r2SCAN+D3(BJ) gives P replacing Te in tetradymite-type Sb2SeTe2 (1 in 14) a computed widest gap near the Fermi level of 0.294 eV and a computed gap between filled and empty levels of 0.000 eV. When undoped Sb2SeTe2 (R-3m) is measured, the band gap is 0.34 eV (296 K, optical transmission). vdW-DF2 predicts that Li replacing B (site 2 of 4) in beta-B3Si (1 in 48) has a computed widest gap near the Fermi level of 0.275 eV and a computed gap between filled and empty levels of 0.077 eV. In the lab, undoped B3Si (Imma) shows a band gap of 2.0 eV (diffuse reflectance).